Q: What does PBE give for Ta2NbC3 (C2/m) ([001] axis strained uniaxially by +0.8%)?
A: The lattice parameter along the a axis is 16.43 angstrom, the unit-cell edge length b is 3.159 angstrom, the c is 5.528 angstrom, the mass density is 12.06 g/cc, the mean distance to the closest neighbouring atom is 2.235 angstrom and the smallest first-neighbour distance of tantalum is 2.229 angstrom.

Task: estimate the PBEsol result for LaSO (Cmce) ([100] axis strained uniaxially by +0.75%).
Answer: lattice parameter along the a axis 13.26 angstrom, unit-cell edge length b 5.858 angstrom, c 5.854 angstrom, mass density 5.463 g/cc, mean distance to the closest neighbouring atom 2.284 angstrom and smallest first-neighbour distance of lanthanum 2.371 angstrom
Experimentally, LaSO (Cmce) has a = 13.215, b = 5.943, c = 5.938 Å (diffraction, on the paper's own axes).

Q: What does PBEsol give for HfWAlC (P-6m2) (under 8 GPa)?
A: The lattice parameter along the a axis is 3.066 angstrom, the c is 13.65 angstrom, the mass density is 12.00 g/cc and the mean distance to the closest neighbouring atom is 2.308 angstrom.

Task: estimate the LDA result for PtNiSi2 (Pmc21) (biaxially strained by -1% in the (010) plane).
Answer: lattice parameter along the a axis 3.390 angstrom, unit-cell edge length b 5.811 angstrom, c 5.286 angstrom, mass density 9.884 g/cc, mean distance to the closest neighbouring atom 2.301 angstrom and smallest first-neighbour distance of silicon 2.278 angstrom

Q: What does PBEsol give for LiCuS2 (Pnnm) (-1.5% biaxial strain in the (010) plane)?
A: The lattice parameter along the a axis is 5.756 angstrom, the unit-cell edge length b is 6.617 angstrom, the c is 3.308 angstrom, the mass density is 3.548 g/cc, the mean distance to the closest neighbouring atom is 2.302 angstrom and the smallest first-neighbour distance of sulfur is 2.216 angstrom.

Task: estimate the PBEsol result for AuAgHg2 (Pmm2) (biaxially strained by -2.25% in the (001) plane).
Answer: lattice parameter along the a axis 2.989 angstrom, unit-cell edge length b 4.635 angstrom, c 5.379 angstrom, mass density 15.73 g/cc, mean distance to the closest neighbouring atom 2.895 angstrom and smallest first-neighbour distance of silver 2.890 angstrom

Task: estimate the PBEsol result for rock-salt NbC (Fm-3m) (at 1.5 GPa).
Answer: lattice parameter along the a axis 4.436 angstrom, mass density 7.983 g/cc, mean distance to the closest neighbouring atom 2.218 angstrom, smallest first-neighbour distance of carbon 2.218 angstrom, maximum first-shell C–neighbour separation r_max 2.218 angstrom and volumetric strain -0.459 %
In experiments on NbC (cubic, Fm-3m) at ambient pressure, the density is 7.82 g/cm³ (theoretical (fully dense)). In experiments on NbC (γ, fcc (rock-salt), Fm-3m) at ambient pressure, a = 4.461 Å.

Task: estimate the PBE result for 21R-silicon carbide (R3m) (biaxially strained by -1.6% in the (0001) plane).
Answer: lattice parameter along the a axis 3.046 angstrom, c 53.31 angstrom, mass density 3.265 g/cc, mean distance to the closest neighbouring atom 1.872 angstrom, smallest first-neighbour distance of silicon 1.872 angstrom and maximum first-shell Si–neighbour separation r_max 1.899 angstrom
When unstrained SiC (21R, R3m) is measured, a = 3.073, c = 52.78 Å (300 K). When unstrained SiC (α (hexagonal), P63mc) is measured, the density is 3.217 g/cm³.

Q: What does PBEsol give for baddeleyite-type TiO2 (P21/c) (at 7.5 GPa)?
A: The lattice parameter along the a axis is 4.712 angstrom, the unit-cell edge length b is 4.845 angstrom, the c is 4.915 angstrom, the mass density is 4.796 g/cc, the mean distance to the closest neighbouring atom is 1.910 angstrom and the ⟨d⟩ from the Ti site to its 7 NNs is 1.997 angstrom.
Experiment gives TiO2 (akaogiite, P21/c) at ambient pressure a density of 4.72 g/cm³.

Task: estimate the PBE result for SnGe2Se3 (P-3m1).
Answer: lattice parameter along the a axis 4.094 angstrom, c 10.06 angstrom, mass density 5.694 g/cc, mean distance to the closest neighbouring atom 2.876 angstrom, smallest first-neighbour distance of tin 2.996 angstrom and maximum first-shell Sn–neighbour separation r_max 2.996 angstrom

Q: What does PBEsol give for Ti3NbN4 (R-3m) (biaxially strained by +3% in the (0001) plane)?
A: The lattice parameter along the a axis is 3.085 angstrom, the c is 57.85 angstrom, the mass density is 6.114 g/cc, the mean distance to the closest neighbouring atom is 2.140 angstrom, the smallest first-neighbour distance of niobium is 2.196 angstrom and the maximum first-shell Nb–neighbour separation r_max is 2.201 angstrom.

Q: What does PBEsol give for Ce2Ru3Pt3B4 (P6/mmm) ([0001] axis strained uniaxially by -0.75%)?
A: The lattice parameter along the a axis is 5.672 angstrom, the c is 5.777 angstrom, the mass density is 12.50 g/cc, the mean distance to the closest neighbouring atom is 2.260 angstrom, the smallest first-neighbour distance of cerium is 2.702 angstrom and the maximum first-shell Ce–neighbour separation r_max is 2.702 angstrom.